Computed values

## zinc-blende CdTe in F-43m
GGA-PBEsol results
Poisson's ratio (Voigt–Reuss–Hill average): 0.348
polycrystalline longitudinal sound velocity: 3.213 km/s
aggregate shear-wave velocity V$_{S}$: 1.552 km/s
elastic Debye temperature θ$_{D}$: 160.0 K
lab value: Poisson's ratio = 0.4, longitudinal speed of sound = 3.35 km/s (zincblende), transverse speed of sound = 1.7 km/s (zincblende, 300 K), Debye temperature = 163 K (sphalerite, 0 K)

## cubic boron arsenide
GGA-PBEsol results
Poisson's ratio (Voigt–Reuss–Hill average): 0.151
H$_{V}$ (empirical estimate): 19.32 GPa
polycrystalline longitudinal sound velocity: 7.731 km/s
aggregate shear-wave velocity V$_{S}$: 4.955 km/s
elastic Debye temperature θ$_{D}$: 677.9 K
lab value: Poisson's ratio = 0.22 (cubic), microindentation hardness = 19 GPa (sphalerite, approximate value), Debye temperature = 800 K (zincblende)

## diamond cubic Si in Fd-3m, at 2 GPa
GGA-PBEsol results
Poisson's ratio (Voigt–Reuss–Hill average): 0.247
polycrystalline longitudinal sound velocity: 8.827 km/s
aggregate shear-wave velocity V$_{S}$: 5.115 km/s
elastic Debye temperature θ$_{D}$: 626.5 K
lab value: Si (Fd-3m) at ambient pressure: Poisson's ratio = 0.279, longitudinal speed of sound = 8.99 km/s (single crystal), transverse speed of sound = 5.84 km/s, Debye temperature = 645 K (compiled low-temperature limit)

## rock-salt PbSe in Fm-3m, at 2 GPa
GGA-PBE results
Poisson's ratio (Voigt–Reuss–Hill average): 0.274
polycrystalline longitudinal sound velocity: 3.399 km/s
aggregate shear-wave velocity V$_{S}$: 1.897 km/s
elastic Debye temperature θ$_{D}$: 205.1 K
lab value: PbSe (Fm-3m) at ambient pressure: Poisson's ratio = 0.291 (isotropic average of measured elastic constants), transverse speed of sound = 1750 m/s (300 K, ultrasonic pulse-echo); PbSe (NaCl type, Fm-3m) at ambient pressure: longitudinal speed of sound = 3220 m/s, or 3.22 km/s; PbSe (cubic, Fm-3m) at ambient pressure: Debye temperature = 138 K (single crystal)

## cubic NiSbY in F-43m, No. 216
PET-OMAD-S (machine-learned potential) results
Poisson's ratio (Voigt–Reuss–Hill average): 0.249
polycrystalline longitudinal sound velocity: 4.896 km/s
aggregate shear-wave velocity V$_{S}$: 2.829 km/s
elastic Debye temperature θ$_{D}$: 341.3 K

## rock-salt thallium iodide
GGA-PBEsol results
Poisson's ratio (Voigt–Reuss–Hill average): 0.323
polycrystalline longitudinal sound velocity: 2.048 km/s
aggregate shear-wave velocity V$_{S}$: 1.047 km/s
elastic Debye temperature θ$_{D}$: 101.7 K
lab value: TlI (Cmcm): Debye temperature = 103 K (polycrystal, calorimetric, specific heat at 1.7-20 K)

## AlN (aluminum nitride), +1% (10-10) biaxial strain
GGA-PBEsol results
Poisson's ratio (Voigt–Reuss–Hill average): 0.242
polycrystalline longitudinal sound velocity: 10.46 km/s
aggregate shear-wave velocity V$_{S}$: 6.099 km/s
elastic Debye temperature θ$_{D}$: 916.2 K
lab value: unstrained AlN (P63mc): Poisson's ratio = 0.238 (ceramic, hot pressed, 2 um grains, 1% voids), longitudinal speed of sound = 10.4 km/s; unstrained AlN (wurtzite, P63mc): transverse speed of sound = 6333 m/s, or 6.333 km/s, Debye temperature = 1150 K

## rock-salt BaS in Fm-3m, -2% biaxial strain in the (001) plane
GGA-PBEsol results
Poisson's ratio (Voigt–Reuss–Hill average): 0.280
polycrystalline longitudinal sound velocity: 4.463 km/s
aggregate shear-wave velocity V$_{S}$: 2.469 km/s
elastic Debye temperature θ$_{D}$: 261.2 K

## zinc-blende magnesium sulfide
GGA-PBEsol results
Poisson's ratio (Voigt–Reuss–Hill average): 0.358
polycrystalline longitudinal sound velocity: 6.289 km/s
aggregate shear-wave velocity V$_{S}$: 2.960 km/s
elastic Debye temperature θ$_{D}$: 351.2 K

## rock-salt rubidium bromide in Fm-3m, No. 225, at 4.5 GPa
GGA-PBE results
Poisson's ratio (Voigt–Reuss–Hill average): 0.378
lab value: RbBr (NaCl structure, Fm-3m) at ambient pressure: Poisson's ratio = 0.298 (polycrystal, 298 K, Voigt-Reuss-Hill average of single-crystal constants, from single-crystal elastic constants)

## antifluorite Li2Se in Fm-3m, +1.6% uniaxial strain along [001]
GGA-PBEsol results
Poisson's ratio (Voigt–Reuss–Hill average): 0.190
polycrystalline longitudinal sound velocity: 4.884 km/s
aggregate shear-wave velocity V$_{S}$: 3.021 km/s
elastic Debye temperature θ$_{D}$: 380.7 K

## perovskite-type BInSc$_{3}$
GGA-PBEsol results
Poisson's ratio (Voigt–Reuss–Hill average): 0.219
polycrystalline longitudinal sound velocity: 6.048 km/s
aggregate shear-wave velocity V$_{S}$: 3.628 km/s
elastic Debye temperature θ$_{D}$: 440.6 K

## L12 Ni$_{3}$Sn in Pm-3m, No. 221
GGA-PBEsol results
Poisson's ratio (Voigt–Reuss–Hill average): 0.297
polycrystalline longitudinal sound velocity: 5.586 km/s
aggregate shear-wave velocity V$_{S}$: 3.000 km/s
elastic Debye temperature θ$_{D}$: 430.4 K

## cubic barium stannate
GGA-PBEsol results
Poisson's ratio (Voigt–Reuss–Hill average): 0.237
polycrystalline longitudinal sound velocity: 6.265 km/s
aggregate shear-wave velocity V$_{S}$: 3.680 km/s
elastic Debye temperature θ$_{D}$: 503.1 K
lab value: Poisson's ratio = 0.22 (cubic, ceramic), longitudinal speed of sound = 6.37 km/s (at 95% of full density, at room temperature, by ultrasonic pulse-echo, on a polycrystal), transverse speed of sound = 3814 m/s (ceramic, 95% dense, ultrasonic pulse-echo), Debye temperature = 522 K (cubic, ceramic, from elastic constants)

## fluorite cadmium fluoride
optB88-vdW results
Poisson's ratio (Voigt–Reuss–Hill average): 0.380
polycrystalline longitudinal sound velocity: 4.636 km/s
aggregate shear-wave velocity V$_{S}$: 2.042 km/s
elastic Debye temperature θ$_{D}$: 287.7 K
lab value: Poisson's ratio = 0.358 (fluorite, 295 K, Hill average of single-crystal constants, ultrasonic pulse), longitudinal speed of sound = 4.829 km/s (fluorite, 295 K, Hill average of single-crystal constants, ultrasonic pulse), transverse speed of sound = 2.274 km/s (fluorite, 295 K, Hill average of single-crystal constants, ultrasonic pulse), Debye temperature = 337 K (fluorite, from elastic constants)

## Nb3Sb in Pm-3n
GGA-PBEsol results
Poisson's ratio (Voigt–Reuss–Hill average): 0.294
polycrystalline longitudinal sound velocity: 5.769 km/s
aggregate shear-wave velocity V$_{S}$: 3.115 km/s
elastic Debye temperature θ$_{D}$: 395.4 K
lab value: Debye temperature = 345 K (by calorimetry)

## zinc-blende magnesium telluride
GGA-PBEsol results
Poisson's ratio (Voigt–Reuss–Hill average): 0.355
polycrystalline longitudinal sound velocity: 3.704 km/s
aggregate shear-wave velocity V$_{S}$: 1.757 km/s
elastic Debye temperature θ$_{D}$: 182.8 K

## cubic InPd in Pm-3m, No. 221
GGA-PBEsol results
Poisson's ratio (Voigt–Reuss–Hill average): 0.387
polycrystalline longitudinal sound velocity: 4.114 km/s
aggregate shear-wave velocity V$_{S}$: 1.769 km/s
elastic Debye temperature θ$_{D}$: 230.9 K
C11: 156.5 GPa
C12: 127.2 GPa

## GaAs (gallium arsenide)
GGA-PBEsol results
Poisson's ratio (Voigt–Reuss–Hill average): 0.246
H$_{V}$ (empirical estimate): 6.495 GPa
polycrystalline longitudinal sound velocity: 4.913 km/s
aggregate shear-wave velocity V$_{S}$: 2.850 km/s
elastic Debye temperature θ$_{D}$: 332.7 K
lab value: Poisson's ratio = 0.25, Knoop hardness = 750 kgf/mm² (50 g load), longitudinal speed of sound = 5.24 km/s, transverse speed of sound = 3.35 km/s (300 K), Debye temperature = 345 K (calorimetric, low-temperature T^3 limit of the heat capacity)

## rock-salt BaTe in Fm-3m, +1.5% uniaxial strain along [110]
GGA-PBEsol results
Poisson's ratio (Voigt–Reuss–Hill average): 0.263
polycrystalline longitudinal sound velocity: 3.247 km/s
aggregate shear-wave velocity V$_{S}$: 1.841 km/s
elastic Debye temperature θ$_{D}$: 175.1 K

## cubic B$_{3}$InN$_{4}$ in P-43m, No. 215
GGA-PBEsol results
Poisson's ratio (Voigt–Reuss–Hill average): 0.269
H$_{V}$ (empirical estimate): 22.88 GPa
polycrystalline longitudinal sound velocity: 9.526 km/s
aggregate shear-wave velocity V$_{S}$: 5.359 km/s
elastic Debye temperature θ$_{D}$: 887.7 K

## rock-salt potassium fluoride
GGA-PBE results
Poisson's ratio (Voigt–Reuss–Hill average): 0.262
polycrystalline longitudinal sound velocity: 4.628 km/s
aggregate shear-wave velocity V$_{S}$: 2.630 km/s
elastic Debye temperature θ$_{D}$: 321.1 K
lab value: Poisson's ratio = 0.274 (298 K), longitudinal speed of sound = 4.641 km/s (298 K), transverse speed of sound = 2.587 km/s (298 K), Debye temperature = 336 K (from elastic constants at 4.2 K)

## β-silicon carbide, uniaxial strain ∥ [110]: -2.4%
GGA-PBEsol results
Poisson's ratio (Voigt–Reuss–Hill average): 0.184
polycrystalline longitudinal sound velocity: 12.22 km/s
aggregate shear-wave velocity V$_{S}$: 7.609 km/s
elastic Debye temperature θ$_{D}$: 1153 K
lab value: unstrained SiC (3C, F-43m): Debye temperature = 1200 K; unstrained SiC (cubic, F-43m): longitudinal speed of sound = 11.2 km/s; unstrained SiC (phase not stated): transverse speed of sound = 7.43 km/s (ultrasonic); unstrained SiC (β, F-43m): Poisson's ratio = 0.19

## A15 GeMo$_{3}$ in Pm-3n, No. 223
GGA-PBEsol results
Poisson's ratio (Voigt–Reuss–Hill average): 0.287
polycrystalline longitudinal sound velocity: 6.513 km/s
aggregate shear-wave velocity V$_{S}$: 3.559 km/s
elastic Debye temperature θ$_{D}$: 481.1 K
lab value: Debye temperature = 510 K (polycrystal, calorimetric, low-temperature specific heat)